Compound & Space group & System & Theory & Remark & Result & experiment \\
\hline
Ca2Si2AsP2Br3 & Cm & - & PBEsol & - & nearest-neighbor distance averaged over As atoms 2.283 Å; nearest-neighbor distance averaged over P atoms 2.228 Å & - \\
Y2ScAlN4 & R3m & neutral Sc vacancy (site 2 of 2), 48-atom cell, from the pure elements & PBE & - & ΔE$_{f}$ 8.70 eV & - \\
Na2CO3 & P-1 & neutral O vacancy (site 1 of 2), 36-atom cell & WC & - & calculated width of the largest electronic gap close to E$_{F}$ 2.921 eV; calculated energy gap between occupied and unoccupied states 2.921 eV & - \\
HfTiN2 & P4/mmm & O substituting for N (next to 2 Hf and 4 Ti), 1 in 16 & PBEsol & - & length of lattice vector a 3.103 Å; length of lattice vector c 4.365 Å; average distance from the dopant site to its 6 nearest neighbors 2.313 Å; atomic volume change ΔΩ/Ω$_{0}$ 0.402 % & - \\
ordered Sn$_{0.5}$Ge$_{0.25}$Si$_{0.25}$ (11$\bar{2}$0) & R3m & hydrogen-terminated film, 4.2 Å thick & PBEsol & - & calculated E$_{g}$^dir 1.769 eV & - \\
VPBr & P6$_{3}$mc & 2D slab, 2 monolayers & PBE+D3(BJ) & - & magnetic moment per atom 0.13 μ_B/atom & - \\
ordered Sn$_{0.25}$Si$_{0.75}$ & Cmcm & - & r2SCAN & - & V/N 23.4 A^3/atom & - \\
Pd2GeSi & Pmn21 & - & PBEsol & - & length of lattice vector a 3.475 Å; unit-cell edge length b 5.688 Å; length of lattice vector c 6.155 Å; density ρ 8.559 g cm⁻³; mean NN distance 2.462 Å; average nearest-neighbor distance around Pd (CN = 10) 2.691 Å & - \\
TaNbAsP & Imm2 & (100) surface, 5.0 Å film & PBE & doubtful: it includes the strain energy of another functional's geometry & surface formation energy 2.43 J/m2 & - \\
ordered CdSe$_{0.2}$Te$_{0.8}$ & R3m & - & SevenNet-l3i5 (machine-learned potential) & - & G$_{VRH}$ 12.26 GPa; isotropic Young's modulus in the Voigt–Reuss–Hill (VRH) scheme 33.04 GPa; elastic modulus C$_{11}$ 56.79 GPa; elastic modulus C$_{12}$ 28.66 GPa; elastic modulus C$_{13}$ 23.76 GPa; elastic modulus C$_{33}$ 58.93 GPa & - \\
anatase (TiO$_{2}$) & - & (110) surface plane, 6.7 Å thick film & BLYP & - & calculated bandgap 2.26 eV & bulk TiO2 (anatase, I41/amd): band gap 3.2 eV (bulk value) \\
Si$_{3}$CGe$_{2}$ & P3m1 & neutral silicon monovacancy (next to 4 Ge), 24-atom host supercell & PBEsol & - & N(E) within ~0.4 eV of E$_{F}$ 0.233 states/eV per atom & - \\
Ta$_{2}$MoWSe$_{8}$ & Imm2 & - & PBEsol & doubtful: it includes the strain energy of another functional's geometry & ΔH$_{f}$ -0.70 eV/atom & - \\
hexagonal GaTe & P6$_{3}$/mmc & - & PBE+D3(BJ) & - & V/N 29.9 A^3/atom & GaTe (C2/m): volume 29.94 Å³/atom (diffraction) \\
ordered Ge$_{0.25}$Sn$_{0.75}$O$_{2}$ & P$\bar{4}$m2 & - & HSE06@PBE & - & calculated bandgap 3.67 eV & - \\
RuAg$_{2}$ (111) & Fm$\bar{3}$m & 14.4 Å thick film & PBE & - & density of states at the Fermi energy 0.846 states/eV per atom; spin polarization around the Fermi energy -67.57 %; highest spin magnetic moment among all atomic sites 1.786 μB & - \\